Computed values

MnCu4In (F-43m, No. 216), uniaxial strain ε = +2% along [110]; PBEsol; volume 14 Å³/atom
rock-salt PbSe, under 4 GPa pressure; PBEsol; volume 27 Å³/atom; vs measured: PbSe (Fm-3m) at ambient pressure: volume 28.71 Å³/atom (diffraction)